DFT results

2H-AuAlO₂ (under biaxial strain of +0.5% in the (0001) plane) was studied in SevenNet-0 (machine-learned potential), where its strain energy Es equals 0.503 meV per atom and its mean in-plane stress σ∥ (positive = tensile) equals 1.390 GPa. PbZnI₄ (No. 156) was studied in PBE+D3(BJ), where its cell length a equals 4.223 angstrom, its c-axis lattice parameter equals 13.99 angstrom, its density equals 5.997 g cm⁻³, its average nearest-neighbor distance ⟨dNN⟩ equals 3.048 angstrom, its distance from lead to the closest atom in its first coordination shell equals 3.198 angstrom and its distance from lead to the furthest atom in its first coordination sphere equals 3.199 angstrom. Experiment gives MgAg3 (Pm-3m) a volume of 17.34 Å³/atom (diffraction). Within r2SCAN+rVV10, L12 MgAg₃ (No. 221) is found to have an atomic volume of 17.2 Å^3/atom. Within SevenNet-l3i5 (machine-learned potential), ilmenite-type ZnSnO3 (R-3) is found to have an atomic volume of 11.9 Å^3/atom. In the lab, In0.5Ga0.5N (alloy, wurtzite, P63mc) shows a band gap of 1.75 eV (film, 295 K, optical absorption). Within PBE0@PBE, ordered In₀.₅Ga₀.₅N (No. 31) (under biaxial strain of -1% in the (001) plane) is found to have a calculated minimum direct band gap of 1.990 eV. SnZrGe₂O₈ (No. 25) was studied in DFT (PBE), where its directional harmonic mean hole mass ⟨1/mh*⟩⁻¹ equals 1.649 m_e. Within PBE+D3(BJ), Mo₂SSe₂Te (No. 156) is found to have an atomic volume of 20.1 Å^3/atom. Within DFT-LDA, GaAlPAs (No. 160) is found to have a calculated electronic band gap of 1.22 eV.